Cd3Mg3S2Te4 (P3m1) / DFT (PBEsol) (remark: without LO-TO splitting) / highest-frequency Γ mode without LO–TO splitting 367 1/cm
intermetallic ZrHf4Co (P4/mmm) / SevenNet-l3i5 (machine-learned potential) (remark: without LO-TO splitting) / highest-frequency Γ mode without LO–TO splitting 165 1/cm
Ga7NP6 (R3m) / MACE-MPA-0 (machine-learned potential) (remark: without LO-TO splitting) / highest-frequency Γ mode without LO–TO splitting 531 1/cm
indium(I) bromide (Cmcm), (010) in-plane biaxial strain of -1.5% / DFT (PBEsol) (remark: without LO-TO splitting) / highest-frequency Γ mode without LO–TO splitting 99 1/cm
Cd3Zn2Se3Te2 (R3m) / SevenNet-0 (machine-learned potential) (remark: without LO-TO splitting) / highest-frequency Γ mode without LO–TO splitting 201 1/cm
C10H8Br2Fe (P2_1), at 2 GPa / rVV10 (remark: without LO-TO splitting) / highest-frequency Γ mode without LO–TO splitting 3185 1/cm [experiment: C10H8Br2Fe (P21) at ambient pressure: highest zone-centre phonon = 3110 cm⁻¹ (powder, 295 K, FTIR in KBr pellet)]
carbon oxysulfide (R3m), at 4.5 GPa / optB88-vdW (remark: without LO-TO splitting) / highest-frequency Γ mode without LO–TO splitting 1949 1/cm [experiment: COS (R3m): highest zone-centre phonon = 2004 cm⁻¹ (film, 65 K, infrared transmission at normal incidence)]
Ni3PdZr2HfSb4 (Pm) / SevenNet-l3i5 (machine-learned potential) (remark: without LO-TO splitting) / highest-frequency Γ mode without LO–TO splitting 222 1/cm
LiHfIrGe (F-43m) / WC (remark: without LO-TO splitting) / highest-frequency Γ mode without LO–TO splitting 402 1/cm
Zr4PSe5 (C2/m) / DFT (PBEsol) (remark: without LO-TO splitting) / highest-frequency Γ mode without LO–TO splitting 397 1/cm
intermetallic V3Pb (Cmcm) / hybrid DFT (HSE06) (remark: without LO-TO splitting) / highest-frequency Γ mode without LO–TO splitting 306 1/cm
intermetallic Ni5Sn2 (P4/mmm) / DFT (r2SCAN) (remark: without LO-TO splitting) / highest-frequency Γ mode without LO–TO splitting 258 1/cm
In2Sc3AlN6 (indium scandium aluminum nitride) (Pm) / MACE-MPA-0+D3(BJ) (machine-learned potential) (remark: without LO-TO splitting) / highest-frequency Γ mode without LO–TO splitting 607 1/cm
RuPdP (ruthenium palladium phosphide) (F-43m) / DFT (PBEsol) (remark: without LO-TO splitting) / highest-frequency Γ mode without LO–TO splitting 333 1/cm
C4H8I4Sn (P-42_1c), at 3 GPa / CHGNet 0.3.0+D3(BJ) (machine-learned potential) (remark: without LO-TO splitting) / highest-frequency Γ mode without LO–TO splitting 3039 1/cm
HfTiCN (P4/mmm) / PET-OMAD-S (machine-learned potential) (remark: without LO-TO splitting) / highest-frequency Γ mode without LO–TO splitting 667 1/cm
intermetallic NiAl2 (Fm-3m) / PET-OMat-S (machine-learned potential) (remark: without LO-TO splitting) / highest-frequency Γ mode without LO–TO splitting 298 1/cm
Pt2TaSSe5 (P3m1) / r2SCAN+rVV10 (remark: without LO-TO splitting) / highest-frequency Γ mode without LO–TO splitting 326 1/cm
intermetallic Ta4Nb3 (P6/mmm) / PET-MAD-S 1.6 (machine-learned potential) (remark: without LO-TO splitting) / highest-frequency Γ mode without LO–TO splitting 304 1/cm
intermetallic Mg4PdCu3 (P4/mmm) / SevenNet-0 (machine-learned potential) (remark: without LO-TO splitting) / highest-frequency Γ mode without LO–TO splitting 281 1/cm
PtCo2Pd (P3m1) / PET-OMat-S (machine-learned potential) (remark: without LO-TO splitting) / highest-frequency Γ mode without LO–TO splitting 279 1/cm
Sr2W2N5 (strontium tungsten nitride) (C2/m) / PET-OMAD-S (machine-learned potential) (remark: without LO-TO splitting) / highest-frequency Γ mode without LO–TO splitting 928 1/cm
Ba2TaTiO6 (barium tantalum titanium oxide) (P4/mmm) / DFT (PBEsol) (remark: without LO-TO splitting) / highest-frequency Γ mode without LO–TO splitting 623 1/cm
intermetallic Co2Pt4AuPd (P4mm) / EAM (force field) (remark: without LO-TO splitting) / highest-frequency Γ mode without LO–TO splitting 240 1/cm
Rb4KNaSb2 (rubidium potassium sodium antimonide) (P-6m2) / PET-OMAD-S (machine-learned potential) (remark: without LO-TO splitting) / highest-frequency Γ mode without LO–TO splitting 141 1/cm
Fe6HfGe4Si2 (P6/mmm) / PET-OMat-S (machine-learned potential) (remark: without LO-TO splitting) / highest-frequency Γ mode without LO–TO splitting 420 1/cm
LiYbAg2P2 (lithium ytterbium silver phosphide) (P-3m1) / DFT (PBEsol) (remark: without LO-TO splitting) / highest-frequency Γ mode without LO–TO splitting 349 1/cm
Tl2SCl4Br2 (I4/mmm) / DFT (LDA) (remark: without LO-TO splitting) / highest-frequency Γ mode without LO–TO splitting 357 1/cm
intermetallic TiNi2Zn (P4/mmm) / hybrid DFT (HSE06) (remark: without LO-TO splitting) / highest-frequency Γ mode without LO–TO splitting 295 1/cm
Ag2BiGaS4 (silver bismuth gallium sulfide) (I-42m) / DFT (PBEsol) (remark: without LO-TO splitting) / highest-frequency Γ mode without LO–TO splitting 321 1/cm
InB2N2P (P3m1) / PET-OMAD-S (machine-learned potential) (remark: without LO-TO splitting) / highest-frequency Γ mode without LO–TO splitting 1176 1/cm
Zn2InP2 (zinc indium phosphide) (I4/mmm) / hybrid DFT (HSE06) (remark: without LO-TO splitting) / highest-frequency Γ mode without LO–TO splitting 281 1/cm